Experimentally, Al2CdS4 (Fd-3m) has a = 10.24 Å (spinel, metastable high-pressure phase). When spinel Al2CdS4 in No. 227 is calculated with DFT (LDA), the unit-cell edge length a is 10.17 angstrom.
In experiments on PtRb2S2 (Immm), the volume is 26.33 Å³/atom (diffraction). When PtRb2S2 in No. 71 is calculated with PET-MAD-S 1.6 (machine-learned potential), the mean atomic volume is 26.5 A^3/atom.
When the (11-20) surface of LaSr in No. 187 (11.6-Å-thick slab) is calculated with optB88-vdW, the electron work function is 1.43 eV.
When a neutral Xe interstitial in LiCl in Immm (under -2% of biaxial strain in the (110) plane, 32-atom cell, Li-rich) is calculated with DFT-PBEsol, the formation energy is 5.71 eV.
We ran PBE+D3(BJ) on ZrHf3TeS4Se3 in No. 8 (remark: doubtful) and found that its electronic DOS in a window of about ±0.4 eV centered on the Fermi energy is 0.120 states/eV per atom.
When N substituting for O (site 4 of 6) in SbTiNbO6 in P-1 (8.33% N) is calculated with DFT-PBEsol, the calculated occupied-unoccupied gap is 0.305 eV.
We ran DFT (r2SCAN) on Ge3C in No. 10 and found that its electronic DOS in a window of about ±0.4 eV centered on the Fermi energy is 0.147 states/eV per atom.
When the (11-20) surface of PbCdSSe in No. 160 (6.1-Å-thick slab) is calculated with vdW-DF-C09, the ionisation energy is 5.24 eV.
When the (010) surface of AlNa3GeSe in No. 46 (6.9-Å-thick slab) is calculated with PBEsol+D3(BJ), the electron affinity χ is 1.52 eV.
When Al3Ni2 in R-3m is calculated with DFT-PBEsol, the electronic DOS in a window of about ±0.4 eV centered on the Fermi energy is 0.668 states/eV per atom.
We ran DFT-PBEsol on a Si dopant on a Ge site in C38-type AlMnGe (doped with 25% silicon) and found that its electronic DOS in a window of about ±0.4 eV centered on the Fermi energy is 0.553 states/eV per atom, its spin polarization near the Fermi level is -40.88 %, its M_tot per cell is 6.583 μB and its maximum local spin moment is 1.627 μB.
We ran DFT (LDA) on the (100) surface of Ni2Ti2GeSi in No. 31 (5.5-Å-thick slab) and found that its electronic DOS in a window of about ±0.2 eV centered on the Fermi energy is 1.240 states/eV per atom.
When a 2D form of Bi2SnSe2Te2 in No. 160 (1 ML) is calculated with DFT (r2SCAN) (remark: doubtful), the electron affinity χ is 4.14 eV.
Experimentally, bulk SnSrO3 (Pnma) has a band gap of 4.1 eV. When the (001) surface of orthorhombic SnSrO3 in No. 62 (11.6-Å-thick slab) is calculated with PBE+D3, the calculated bandgap energy is 1.07 eV.
When an As dopant on a Sn site (next to 3 Si and 1 Sn) in ordered Si0.5Sn0.5 in No. 156 (1 out of 12) is calculated with DFT (LDA), the electronic DOS in a window of about ±0.4 eV centered on the Fermi energy is 0.265 states/eV per atom.
Measurements on bulk CdTe (F-43m) find a band gap of 1.47 eV (direct). We ran HSE06@PBE on the (110) surface of zinc-blende CdTe in F-43m (6.9 Å film) and found that its calculated bandgap energy is 2.22 eV.
When the (001) surface of ordered Ta0.6Nb0.4 in No. 12 (15.4-Å-thick slab) is calculated with r2SCAN+rVV10 (remark: doubtful: it includes the strain energy of another functional's geometry), the E_surf is 2.72 J/m^2.
We ran DFT (LDA) on the (010) surface of NbTa5C3N3 in No. 38 (13.6-Å-thick slab) and found that its electronic DOS in a window of about ±0.2 eV centered on the Fermi energy is 0.351 states/eV per atom.
We ran r2SCAN+SOC on the (010) surface of HfTaNbC3 in Imm2 (9.0 Å film) and found that its electronic DOS in a window of about ±0.2 eV centered on the Fermi energy is 0.223 states/eV per atom.
We ran DFT-PBE on a neutral Sb vacancy (site 6 of 8) in In3Ga5Sb8 in Pm (32-atom cell) and found that its mean outward NN displacement Δr around the defect is -0.047 angstrom and its largest displacement magnitude among host-lattice atoms is 0.991 angstrom.
When a Zn dopant on an In site in InAs in No. 44 (doped at 1 in 16, biaxially strained by +2.25% in the (110) plane) is calculated with DFT-PBE, the unit-cell edge length a is 4.268 angstrom, the b lattice parameter is 4.463 angstrom, the lattice parameter c is 6.312 angstrom, the mean dopant–neighbour distance over the 4 closest atoms is 2.542 angstrom and the relative variation of the volume per atom is -1.111 %.
When GeS (orthorhombic (GeS-type, Pnma)) is measured, the ionisation energy is 5.7 eV (photoemission). When a 2D form of orthorhombic GeS (3 monolayers) is calculated with rev-vdW-DF2, the ionisation energy is 5.10 eV.
We ran DFT-PBE on a (001) slab of AlAs (~8 Å thick, outermost Al replaced by Sb) and found that its electronic DOS in a window of about ±0.2 eV centered on the Fermi energy is 0.442 states/eV per atom.
We ran PBE0@PBE on Cd4TeSSe2 in No. 6 and found that its calculated bandgap energy is 1.79 eV.
When CsZr2As2 in I4/mmm is calculated with DFT-PBEsol, the unit-cell edge length a is 4.545 angstrom, the lattice parameter c is 15.03 angstrom, the crystal density is 4.975 g/cm^3, the mean distance to the closest neighbouring atom is 2.936 angstrom and the separation of the closest pair of atoms is 2.676 angstrom.
When InSc3GaYN6 in No. 8 is calculated with PET-OMAD-S (machine-learned potential), the VRH shear modulus G is 95.30 GPa, the Young's modulus E in the Hill approximation is 242.4 GPa, the highest Gamma-point phonon wavenumber of the calculated cell is 632.4 cm⁻¹, the energy relative to the composition-weighted average of Y2Sc3InN6 and Ga2Sc3InN6 in their Cm forms is 4.624 meV per atom, the ν_VRH is 0.272 and the longitudinal wave velocity of the polycrystalline aggregate is 7.226 km s⁻¹.
When the (111) surface of Rh3Hf in No. 221 (6.8-Å-thick slab) is calculated with AM05, the electron work function is 4.40 eV.
We ran hybrid DFT (HSE06) on Ba5P4 in No. 62 (remark: doubtful: the k-mesh, or the interpolation on it, may be too coarse) and found that its calculated bandgap energy is 1.73 eV.
When IrCoNiSi6 in I4mm is calculated with DFT-PBE (remark: doubtful: it includes the strain energy of another functional's geometry), the formation enthalpy is -0.40 eV atom⁻¹.
We ran rVV10 on a sheet of AlGa2N3 in Fmm2 (1 layer) and found that its cleavage energy is 0.45 J/m^2.
We ran PET-OMat-S+D3(BJ) (machine-learned potential) on a Ge dopant on a B site (site 3 of 3) in AlBP2 in No. 156 (1 out of 9) and found that its substitution energy E_sub is -0.07 eV.
When the (11-20) surface of ordered PbTe0.5S0.5 in No. 166 (8.7-Å-thick slab) is calculated with DFT-PBEsol, the ionisation energy is 4.74 eV.